DFT results

Compound & Symmetry & Case & Method & Remark & Result & expt. \\
\hline
Se1 Si1 Sr3 & P3m1 & P = 2 GPa & GGA-PBE & - & volumetric strain -8.520 % & - \\
KVO3 & Pbcm & - & PBE+U & - & formation energy -2.42 eV per atom & formation enthalpy -1170 kJ/mol, or -2.425 eV/atom (orthorhombic) \\
wurtzite SiGe & P63mc & +3% biaxial strain in the (0001) plane, other dimensions held & HSE & - & calculated minimum direct band gap 0.619 eV & - \\
polydymite (trinickel tetrasulfide) & - & - & GGA-PBEsol & - & atomic volume 14.4 Å3/atom & volume 16.05 Å³/atom (diffraction) \\
Co1 S6 Sr2 W1 & Fm-3m & P = 2 GPa & GGA-PBE & - & unit-cell parameter a 9.330 Å; ρ_calc 4.992 g/cm³; mean nearest-neighbor separation 2.505 Å; shortest S nearest-neighbour distance 2.298 Å; distance from S to its farthest first-shell neighbor 2.367 Å; volumetric strain -2.604 % & - \\
CuAu-ordered InGaP2 & P-4m2 & - & HSEsol & - & calculated energy band gap 1.77 eV & InGaP2 (phase not stated): band gap 1.83 eV (p-type layer in tandem cell) \\
YAl3N4 & R-3m & - & GGA-PBEsol & - & atomic volume 9.8 Å3/atom & - \\
Cd1 O4 Zn3 & Amm2 & - & GGA-PBE & - & frequency of the lowest Γ-point optical mode (negative values denote imaginary frequencies) 46.17 cm⁻¹ & - \\
ScZn2S3F & P-6m2 & - & PET-MAD-S 1.6 (machine-learned potential) & - & formation energy -1.66 eV per atom & - \\
gold & Im-3m & - & GGA-PBEsol & - & DOS within ~0.2 eV of EF 0.281 states/eV per atom; average vF 14.07 10⁵ m/s; C11 168.1 GPa; C12 178.2 GPa; C44 72.52 GPa & - \\
NiCu & P-6m2 & - & WC & doubtful & DOS within ~0.2 eV of EF 0.820 states/eV per atom; spin polarization near the Fermi level -22.43 %; largest atomic spin magnetic moment 0.170 μB & - \\
Pb1 S1 Se1 Sn1 & Amm2 & - & DFT-LDA & - & effective mass of electrons 0.21 m_e & - \\
Bi1 Sb2 Sc1 Te6 & - & 2D slab & r²SCAN & - & unit-cell parameter a 4.274 Å; unit-cell parameter b 7.498 Å; mean nearest-neighbor separation 2.960 Å; thickness between the outermost atoms 7.350 Å & - \\
B2 In1 N3 & P6_3/mcm & - & rev-vdW-DF2 & - & directionally averaged hole effective mass (harmonic mean) 1.073 m_e & - \\
Ga1 Ni6 Sn1 & P-6m2 & +2.4% (0001) biaxial strain & r²SCAN & - & calculated energy band gap 0.00 eV & - \\
Mg1 Se2 Zn1 & P3m1 & - & PBE0@PBE & - & calculated energy band gap 3.37 eV & - \\
lithium iron nitride & Ibam & +2.4% axial strain along [010] at fixed cross-section & PET-OMat-S (machine-learned potential) & - & elastic strain energy 3.422 meV atom⁻¹; uniaxial tensile stress (negative in compression) 4.936 GPa & - \\
Ge1 O4 Sn3 & Cm & P = 2 GPa & HSE06@PBE & - & calculated energy band gap 1.95 eV & - \\
S3 Se1 W2 & P3m1 & - & r²SCAN & doubtful: it includes the strain energy of another functional's geometry & formation energy -0.81 eV per atom & - \\
CdCl2-type nickel chloride & - & - & rev-vdW-DF2 & - & calculated energy band gap 0.81 eV & band gap 4.7 eV (single crystal, 100 K, photoconductivity) \\
O7 Pb3 Sn2 & I4/mmm & P = 15 GPa & GGA-PBEsol & - & atomic volume 13.2 Å3/atom & - \\
Cr2 Nb3 O14 Sb3 & R-3m & - & PBE+U & - & formation energy -2.19 eV per atom & - \\
In1 Mn3 P1 Ti3 & Amm2 & - & DFT-LDA & - & net magnetic moment μ 0.06 μB/atom & - \\
Al2 B2 Cr1 & Imm2 & - & MACE-MPA-0 (machine-learned potential) & doubtful: it relaxed to a cell whose proportions differ from the given one's by over 8% & atomic volume 11.3 Å3/atom & - \\
Ga2 S1 Se1 & P6_3mc & +1.5% (0001) biaxial strain & HSE06@PBE & - & calculated energy band gap 1.62 eV & - \\
germanium difluoride & P2_12_12_1 & uniaxially strained by +3% along [001] & HSE06@PBE & - & calculated minimum direct band gap 5.571 eV & - \\
Fe3 Mn1 O7 Si1 & P6_3 & - & r²SCAN & - & net magnetic moment μ 0.00 μB/atom & - \\
zinc-blende CdTe & F-43m & - & HSE06@PBE & - & calculated energy band gap 1.44 eV & band gap 1.44 eV (298 K) \\
Ge4 Ti1 V1 & F222 & - & GGA-PBEsol & - & DOS within ~0.2 eV of EF 0.421 states/eV per atom & - \\
Al2 As1 P1 & P3m1 & - & DFT-LDA & - & directionally averaged hole effective mass (harmonic mean) 0.332 m_e & - \\
LuIn3 & Pm-3m & - & GGA-PBE & doubtful & DOS within ~0.2 eV of EF 0.415 states/eV per atom & - \\
Cd1 Ga2 Na1 Pd1 & P4/nmm & - & GGA-PBEsol & - & calculated energy band gap 0.00 eV & - \\